HSE run on rutile HfO2 [P42/mnm] finished: computed VBM–CBM gap = 5.63 eV [measured: HfO2 (monoclinic, P21/c): band gap 5.7 eV]
HSE run on CrTiSr2O6 [P4/mmm] finished: computed VBM–CBM gap = 0.00 eV
HSE06@PBE run on Si2CO6 [C222] finished: computed VBM–CBM gap = 7.90 eV
r²SCAN run on TaBGe2 [P3m1] finished: computed VBM–CBM gap = 0.00 eV
optB86b-vdW run on SnCuO2, sheet finished: computed VBM–CBM gap = 0.00 eV
DFT-LDA run on GeSi2O6 [C222] finished: computed VBM–CBM gap = 4.64 eV
PBE+D3(BJ) run on MoSSe [P63mc], biaxial ε_∥ = +2.4%, (0001) plane finished: computed VBM–CBM gap = 0.62 eV [measured: MoSSe (P3m1): optical gap 1.68 eV (film, 1 layer, photoluminescence)]
TPSS run on AlIn2ScN4 [P4mm] finished: computed VBM–CBM gap = 0.52 eV
vdW-DF-cx run on Pd2GeSi [Pmn21], biaxial ε_∥ = -1%, (100) plane finished: computed VBM–CBM gap = 0.00 eV
GGA-PBEsol run on cuprite Cu2O, uniaxial [111] strain of +3% finished: computed VBM–CBM gap = 0.51 eV [measured: unstrained Cu2O (cuprite, Pn-3m): band gap 2.1 eV]
SCAN run on NbFePb2O6 [P4/mmm], (001)-plane biaxial strain: +1.6%, cell clamped out of plane finished: computed VBM–CBM gap = 0.00 eV [measured: unstrained PbFe0.5Nb0.5O3 (perovskite, Cm): band gap 2.55 eV (powder, UV-Vis spectroscopy)]
HSEsol run on CaMn2O4 [C2/c] finished: computed VBM–CBM gap = 3.76 eV
GGA-PBE run on raspite (WPbO4) [P21/c], uniaxial [100] strain of +1% finished: computed VBM–CBM gap = 2.67 eV [measured: unstrained WPbO4 (P21/c): optical gap 3.75 eV (6 K, exciton band from reflectance with Kramers-Kronig analysis)]
r²SCAN run on MoTi2N3 [P-3m1] finished: computed VBM–CBM gap = 0.00 eV
PBE+D3(BJ) run on HgMgBr4 [P-4m2] finished: computed VBM–CBM gap = 2.06 eV
TPSS run on HfTiCN [P3m1] finished: computed VBM–CBM gap = 0.00 eV
r²SCAN run on PtPN3 [Amm2] finished: computed VBM–CBM gap = 0.00 eV
GW (G0W0 from PBEsol) run on TiZrO4 [Cmmm], biaxial ε_∥ = -1%, (001) plane finished: computed VBM–CBM gap = 3.53 eV [measured: unstrained TiZrO4 (alloy, Pbcn): band gap 3.65 eV (diffuse reflectance at room temperature)]
GGA-PBE run on Zn2Al5 [C2/m], -1.5% biaxial strain in the (001) plane finished: computed VBM–CBM gap = 0.00 eV
PBE0@PBE run on AlInPAs [P3m1], biaxial ε_∥ = +0.5%, (0001) plane finished: computed VBM–CBM gap = 2.58 eV
GGA-PBEsol run on SiSn [P3m1] finished: computed VBM–CBM gap = 0.22 eV
r²SCAN run on VTiGe2 [Amm2], on the lattice of HfTiGe2 finished: computed VBM–CBM gap = 0.00 eV
HSE06@PBE run on SnCs2ICl5 [I4mm], biaxial ε_∥ = +1.5%, (100) plane finished: computed VBM–CBM gap = 2.70 eV
HSE run on Hg3Se2Te [P3m1] finished: computed VBM–CBM gap = 0.00 eV